Compound, Symmetry, System, Functional, Result, lab value
In6Pt6Ni4Zr10Sb3Te, P1, -, DFT-r2SCAN, volume per atom 20.7 A^3/atom, -
Hf4Y2BaS12, C2/m, element: S, r²SCAN+rVV10, surface sulfur vacancy formation energy 4.47 eV, -
Dy3Ni6Al2, Im-3m, -, DFT-r2SCAN, density 8.57 g/cc; signed distance to the hull of all other phases (positive above) -20 meV atom⁻¹; DOS at EF 0.56 per eV per atom, -
Ru2AlSi, Fm-3m, -, DFT-r2SCAN, rms group velocity of electrons at the Fermi energy 7.30 10⁵ m/s; plasma energy along the a direction 6.69 eV; b-axis plasma frequency 6.69 eV; Drude plasma frequency for E ∥ c 6.69 eV, -
HfGa2Al, P4/mmm, -, DFT-r2SCAN, formation energy per atom -0.38 eV per atom, -
KMoO3, Cmmm, -, DFT-r2SCAN, bulk modulus B0 107 GPa, -
OsAlNCl6, Pc, -, r²SCAN+rVV10, net spin moment 0.00 μB per atom, -
Li2Bi2GaO5(OH)5, P1, -, r²SCAN+D4, volume per atom 10.1 A^3/atom, -
HfSc2N3, P-3m1, (10-12) facet, r²SCAN+rVV10, surface energy per unit area 1.78 J m-2, -
MnBi10Te7, C2/m, -, r²SCAN+rVV10, bulk modulus B0 36 GPa, -
galena (lead sulfide), -, -, vdW-DF3-opt2, volume per atom 26.4 A^3/atom, "volume 25.86 Å³/atom (120 K, diffraction)"
SnPbGe2Se4, Pm, -, DFT-r2SCAN, volume per atom 27.1 A^3/atom, -